Simulation summary

According to r2SCAN+D3(BJ)-ATM, monoclinic NbScO₄ (C2/m) has an average volume per atom of 13.6 A^3/atom.

According to SG4, Ba4Ir2Pt2C3N (Fmmm) has an average volume per atom of 21.0 A^3/atom.

According to PBEsol, orthorhombic IrCrZr₂ (Cmmm) (remark: doubtful: it relaxed to a cell whose proportions differ from the given one's by over 8%) has an average volume per atom of 16.9 A^3/atom.

According to r²SCAN, trigonal ZrSi₅C₄Ge₂ (P3m1) has an average volume per atom of 14.2 A^3/atom.

According to PET-OMAD-S (machine-learned potential), tetragonal BSi₂As (I4̄2d) (at p = 4.5 GPa) has an average volume per atom of 15.5 A^3/atom.

At the HISS level, tetragonal CuPd₂Nb (P4/mmm) (remark: doubtful: it relaxed to a cell whose proportions differ from the given one's by over 8%) shows an average volume per atom of 15.2 A^3/atom.

According to PET-OMat-S (machine-learned potential), Ta2Nb2CN (P3m1) (+2% biaxial strain in the (11-20) plane) has an average volume per atom of 14.3 A^3/atom.

According to HISS, monoclinic Ga₂B₂N₂SbAs (Cm) has an average volume per atom of 13.5 A^3/atom.

At the WC level, orthorhombic InTi₃ (Fmmm) shows an average volume per atom of 17.4 A^3/atom.

According to HSE06, antifluorite Mg₂Si (-1.2% [001] uniaxial strain) has an average volume per atom of 21.0 A^3/atom. When unstrained Mg2Si (Fm-3m) is measured, the volume is 21.22 Å³/atom (diffraction).

At the LDA level, cubic ZnCa₃ (Pm3̄m) shows an average volume per atom of 30.3 A^3/atom.

According to SevenNet-l3i5 (machine-learned potential), rhombohedral TiSiC₂ (R3m) (+2% (0001) biaxial strain) has an average volume per atom of 12.0 A^3/atom.